HSE06 hybrid DFT predicts that Cd2 O5 Zn3 (Cm, #8) (-2.4% strain applied along the [100] axis) has a lattice constant a of 10.97 Å, a lattice constant b of 3.352 Å, a lattice constant c of 8.267 Å, a density of 6.222 g/cm³, a mean distance to the nearest neighbour of 2.009 Å and a shortest distance from Zn to its first shell of neighbours of 1.957 Å.
r²SCAN+D3(BJ) predicts that alpha-dibismuth triselenide (+1.2% strain applied along the [11$\bar{2}$0] axis) (remark: without LO-TO splitting) has a top optical phonon of 182 cm-1. As measured, unstrained Bi2Se3 (rhombohedral tetradymite, R-3m) has a highest zone-centre phonon of 178.2 cm⁻¹ (single crystal, 10 K, Raman scattering).
r²SCAN+SOC predicts that tetra-auricupride (AuCu) (-2% strain applied along the [100] axis) has a density of states within about 0.2 eV of the Fermi level of 0.255 states/eV per atom, a mean Fermi velocity of 10.81 10⁵ m/s and a uniaxial stress, positive in tension of -3.442 GPa.
WC predicts that Au1 Cu1 In2 Te4 (I$\bar{4}$2m, #121) has a bulk modulus of 51 GPa.
r2SCAN meta-GGA gives Al2 In2 N7 Sc3 (R$\bar{3}$m, #166) ((0001) plane strained biaxially by +2%, remaining dimensions unchanged) a lowest optical phonon at the zone centre (negative if imaginary) of 71.42 cm⁻¹.
MACE-MPA-0 (machine-learned potential) gives Ba1 Sn2 Te4 Tl2 (C2/m, #12) (-3% strain applied along the [010] axis) a volume of 37.7 Å³/atom.
LDA+SOC predicts that CsCl-type ScZn has a volume of 17.3 Å³/atom. Experiment gives ScZn (Pm-3m) a volume of 18.80 Å³/atom (diffraction).
r²SCAN+rVV10 predicts that WMo3S6Te2 (P3m1) has a lowest optical phonon at the zone centre (negative if imaginary) of 17.74 cm⁻¹.
DFT (PBEsol) predicts that C1 Ti1 V1 (Pmn2$_{1}$, #31) has an energy of formation of -0.62 eV/atom.
r2SCAN meta-GGA predicts that Au1 Cd1 Zr2 (P4mm, #99) has an energy of formation of -0.35 eV/atom.
r2SCAN meta-GGA predicts that strontium monotelluride (P6$_{3}$/mmc, #194) (-2.4% strain applied along the [11$\bar{2}$0] axis) has a volume of 37.8 Å³/atom.
DFT (PBEsol) predicts that LuRh2PtB (P4/mmm) has an elastic constant C33 of 409.8 GPa, an elastic constant C44 of 63.82 GPa, a Poisson's ratio (Hill average) of 0.312, a longitudinal speed of sound in a polycrystal of 4.946 km/s, a transverse speed of sound in a polycrystal of 2.583 km/s and an elastic Debye temperature of 354.1 K.
r2SCAN meta-GGA gives Mn3Sn2Al (Cmmm) (remark: not the ground state) a theoretical band gap of 0.00 eV.
PET-OMat-S (machine-learned potential) gives As1 Hf2 Nb1 (P4/mmm, #123) an elastic constant C44 of 56.80 GPa, a Poisson's ratio (Hill average) of 0.292, a longitudinal speed of sound in a polycrystal of 4.321 km/s, a transverse speed of sound in a polycrystal of 2.341 km/s and an elastic Debye temperature of 290.8 K.
r2SCAN meta-GGA gives Pb3 S3 Te1 Zn1 (R3m, #160) a hole mass (harmonic mean over directions) of 0.492 m_e.
SCAN predicts that Co1 Ni1 S2 (R$\bar{3}$m, #166) has a net moment of 0.21 μB/atom.
HSEsol gives Hf2N2S (P-3m1) (at 2 GPa) a theoretical band gap of 1.64 eV.
r2SCAN meta-GGA gives orthorhombic perovskite potassium metaniobate (ε$_{biax}$ = +0.8% in the (010) plane) an energy relative to the unstrained cell of 1.721 meV/atom and a mean in-plane stress, positive in tension of 2.606 GPa.
r2SCAN meta-GGA predicts that fergusonite LuNbO4 (C2/c) (remark: without LO-TO splitting) has a top optical phonon of 812 cm-1.
r2SCAN meta-GGA predicts that Cu1 Ga1 Ge2 O6 (R3, #146) has a density of states within about 0.2 eV of the Fermi level of 0.438 states/eV per atom.
DFT (PBEsol) predicts that N3 Nb1 W1 Zr1 (P$\bar{3}$m1, #164) has a density of states within about 0.4 eV of the Fermi level of 0.368 states/eV per atom, a shear modulus (Hill average) of 152.8 GPa, a Young's modulus (Hill average) of 396.2 GPa, an elastic constant C11 of 571.7 GPa, an elastic constant C12 of 212.6 GPa and an elastic constant C13 of 193.0 GPa.
DFT (PBEsol) gives Na2Au2Se3S (Amm2) an energy of formation of -0.46 eV/atom.
TM gives vanadium(IV) sulfide (Pa$\bar{3}$, #205) a largest spin moment on one atom of 2.437 μB.
HSE06 hybrid DFT gives Ge7 Si1 (R3m, #160) a theoretical band gap of 0.86 eV.